{"formula": "LaY2ZrO", "sg": "P4/mmm", "xc": "DFT (r2SCAN)", "phonon-limited in-plane resistivity ρ_ab at 300 K [μΩ·cm]": 69.41, "phonon contribution to the c-axis resistivity at 300 K [μΩ·cm]": 50.55, "electron-phonon coupling constant λ": 0.633, "conduction-electron mean free path at 300 K [nm]": 2.902}
{"formula": "ScZn3", "sg": "P63/mmc", "xc": "DFT (r2SCAN)", "phonon-limited in-plane resistivity ρ_ab at 300 K [μΩ·cm]": 24.23, "phonon contribution to the c-axis resistivity at 300 K [μΩ·cm]": 18.66, "electron-phonon coupling constant λ": 0.394, "conduction-electron mean free path at 300 K [nm]": 6.544}
{"formula": "rutile IrO2", "case": "+1.5% uniaxial strain parallel to [001]", "lab value": "unstrained IrO2 (rutile, P42/mnm): resistivity = 28 μΩ cm (single crystal, in the basal plane, 300 K, resistivity), resistivity = 49 μΩ cm (single crystal, along c, 300 K, resistivity)", "xc": "DFT-PBEsol", "phonon-limited in-plane resistivity ρ_ab at 300 K [μΩ·cm]": 6.985, "phonon contribution to the c-axis resistivity at 300 K [μΩ·cm]": 10.79, "electron-phonon coupling constant λ": 0.153, "conduction-electron mean free path at 300 K [nm]": 16.54}
{"formula": "La2CCl", "sg": "R-3m", "xc": "DFT-PBEsol", "phonon-limited in-plane resistivity ρ_ab at 300 K [μΩ·cm]": 26.03, "phonon contribution to the c-axis resistivity at 300 K [μΩ·cm]": 109.0, "electron-phonon coupling constant λ": 0.378, "conduction-electron mean free path at 300 K [nm]": 6.176}
{"formula": "ordered CuGa0.5In1.5", "sg": "P-4m2", "xc": "DFT (r2SCAN)", "phonon-limited in-plane resistivity ρ_ab at 300 K [μΩ·cm]": 6.375, "phonon contribution to the c-axis resistivity at 300 K [μΩ·cm]": 6.762, "electron-phonon coupling constant λ": 0.387, "conduction-electron mean free path at 300 K [nm]": 15.22}
{"formula": "SrAu3Zn2", "sg": "P6/mmm", "xc": "DFT (r2SCAN)", "phonon-limited in-plane resistivity ρ_ab at 300 K [μΩ·cm]": 22.37, "phonon contribution to the c-axis resistivity at 300 K [μΩ·cm]": 8.115, "electron-phonon coupling constant λ": 0.578, "conduction-electron mean free path at 300 K [nm]": 8.338}
{"formula": "Ge2W", "sg": "I4/mmm", "xc": "DFT-PBEsol", "phonon-limited in-plane resistivity ρ_ab at 300 K [μΩ·cm]": 43.58, "phonon contribution to the c-axis resistivity at 300 K [μΩ·cm]": 23.36, "electron-phonon coupling constant λ": 0.438, "conduction-electron mean free path at 300 K [nm]": 8.049}
{"formula": "TaPt", "sg": "P4/nmm", "xc": "DFT (r2SCAN)", "phonon-limited in-plane resistivity ρ_ab at 300 K [μΩ·cm]": 11.42, "phonon contribution to the c-axis resistivity at 300 K [μΩ·cm]": 25.61, "electron-phonon coupling constant λ": 0.357, "conduction-electron mean free path at 300 K [nm]": 9.493}
{"formula": "CaYSb", "sg": "P4/nmm", "case": "lattice parameters set to CaScSb values", "xc": "DFT (r2SCAN)", "remark": "doubtful", "phonon-limited in-plane resistivity ρ_ab at 300 K [μΩ·cm]": 50.06, "phonon contribution to the c-axis resistivity at 300 K [μΩ·cm]": 139.3, "electron-phonon coupling constant λ": 0.182, "conduction-electron mean free path at 300 K [nm]": 11.72}
{"formula": "BaAl3Si", "sg": "I4mm", "case": "on the lattice of BaGa3Si", "xc": "DFT (r2SCAN)", "phonon-limited in-plane resistivity ρ_ab at 300 K [μΩ·cm]": 13.74, "phonon contribution to the c-axis resistivity at 300 K [μΩ·cm]": 60.17, "electron-phonon coupling constant λ": 0.310, "conduction-electron mean free path at 300 K [nm]": 12.09}
{"formula": "Ti3Cu4Ge2", "sg": "P-62m", "xc": "DFT (r2SCAN)", "remark": "doubtful", "phonon-limited in-plane resistivity ρ_ab at 300 K [μΩ·cm]": 96.80, "phonon contribution to the c-axis resistivity at 300 K [μΩ·cm]": 89.12, "electron-phonon coupling constant λ": 0.372, "conduction-electron mean free path at 300 K [nm]": 3.663}
{"formula": "Ta2Mo", "sg": "P4/mmm", "xc": "DFT (r2SCAN)", "phonon-limited in-plane resistivity ρ_ab at 300 K [μΩ·cm]": 10.13, "phonon contribution to the c-axis resistivity at 300 K [μΩ·cm]": 20.93, "electron-phonon coupling constant λ": 0.552, "conduction-electron mean free path at 300 K [nm]": 6.850}
{"formula": "ScTiAl6", "sg": "P-6m2", "xc": "DFT (r2SCAN)", "phonon-limited in-plane resistivity ρ_ab at 300 K [μΩ·cm]": 20.22, "phonon contribution to the c-axis resistivity at 300 K [μΩ·cm]": 25.03, "electron-phonon coupling constant λ": 0.282, "conduction-electron mean free path at 300 K [nm]": 8.972}
{"formula": "VTa3CN3", "sg": "P3m1", "xc": "DFT (r2SCAN)", "phonon-limited in-plane resistivity ρ_ab at 300 K [μΩ·cm]": 23.05, "phonon contribution to the c-axis resistivity at 300 K [μΩ·cm]": 223.5, "electron-phonon coupling constant λ": 0.321, "conduction-electron mean free path at 300 K [nm]": 5.634}
{"formula": "HfNbGe2", "sg": "R-3m", "xc": "DFT (r2SCAN)", "phonon-limited in-plane resistivity ρ_ab at 300 K [μΩ·cm]": 48.69, "phonon contribution to the c-axis resistivity at 300 K [μΩ·cm]": 59.99, "electron-phonon coupling constant λ": 0.616, "conduction-electron mean free path at 300 K [nm]": 3.240}
{"formula": "MgZr2Rh3", "sg": "P4/mmm", "case": "lattice parameters set to MgTi2Rh3 values", "xc": "DFT-PBEsol", "phonon-limited in-plane resistivity ρ_ab at 300 K [μΩ·cm]": 34.58, "phonon contribution to the c-axis resistivity at 300 K [μΩ·cm]": 33.13, "electron-phonon coupling constant λ": 0.627, "conduction-electron mean free path at 300 K [nm]": 4.893}
{"formula": "ScSb", "sg": "P63/mmc", "case": "at 1 GPa", "xc": "DFT (r2SCAN)", "phonon-limited in-plane resistivity ρ_ab at 300 K [μΩ·cm]": 18.18, "phonon contribution to the c-axis resistivity at 300 K [μΩ·cm]": 29.69, "electron-phonon coupling constant λ": 0.084, "conduction-electron mean free path at 300 K [nm]": 27.79}
{"formula": "W4Mo3", "sg": "R3m", "xc": "DFT (r2SCAN)", "phonon-limited in-plane resistivity ρ_ab at 300 K [μΩ·cm]": 6.102, "phonon contribution to the c-axis resistivity at 300 K [μΩ·cm]": 6.067, "electron-phonon coupling constant λ": 0.318, "conduction-electron mean free path at 300 K [nm]": 14.96}
{"formula": "V4SnB2Se", "sg": "P-6m2", "case": "lattice parameters set to V4SnC2Se values", "xc": "DFT-PBEsol", "phonon-limited in-plane resistivity ρ_ab at 300 K [μΩ·cm]": 22.21, "phonon contribution to the c-axis resistivity at 300 K [μΩ·cm]": 39.89, "electron-phonon coupling constant λ": 0.347, "conduction-electron mean free path at 300 K [nm]": 6.016}
{"formula": "HfGaAl2", "sg": "I4/mmm", "xc": "DFT (r2SCAN)", "phonon-limited in-plane resistivity ρ_ab at 300 K [μΩ·cm]": 9.385, "phonon contribution to the c-axis resistivity at 300 K [μΩ·cm]": 11.04, "electron-phonon coupling constant λ": 0.236, "conduction-electron mean free path at 300 K [nm]": 16.03}
{"formula": "Zr5Li", "sg": "P4/mmm", "xc": "DFT (r2SCAN)", "phonon-limited in-plane resistivity ρ_ab at 300 K [μΩ·cm]": 59.03, "phonon contribution to the c-axis resistivity at 300 K [μΩ·cm]": 130.3, "electron-phonon coupling constant λ": 1.083, "conduction-electron mean free path at 300 K [nm]": 1.954}
{"formula": "ZnAg", "sg": "R-3m", "lab value": "ZnAg (phase not stated): resistivity = 6.2 μΩ cm (298 K)", "xc": "DFT (r2SCAN)", "phonon-limited in-plane resistivity ρ_ab at 300 K [μΩ·cm]": 6.235, "phonon contribution to the c-axis resistivity at 300 K [μΩ·cm]": 5.088, "electron-phonon coupling constant λ": 0.429, "conduction-electron mean free path at 300 K [nm]": 15.53}
{"formula": "ScTiAg4Al2", "sg": "P4/mmm", "xc": "DFT (r2SCAN)", "phonon-limited in-plane resistivity ρ_ab at 300 K [μΩ·cm]": 19.60, "phonon contribution to the c-axis resistivity at 300 K [μΩ·cm]": 20.54, "electron-phonon coupling constant λ": 0.248, "conduction-electron mean free path at 300 K [nm]": 9.742}
{"formula": "Si3C", "sg": "P-4m2", "case": "biaxially strained by +1.6% in the (001) plane", "xc": "DFT-PBEsol", "remark": "doubtful", "phonon-limited in-plane resistivity ρ_ab at 300 K [μΩ·cm]": 44.82, "phonon contribution to the c-axis resistivity at 300 K [μΩ·cm]": 83.99, "electron-phonon coupling constant λ": 0.135, "conduction-electron mean free path at 300 K [nm]": 16.57}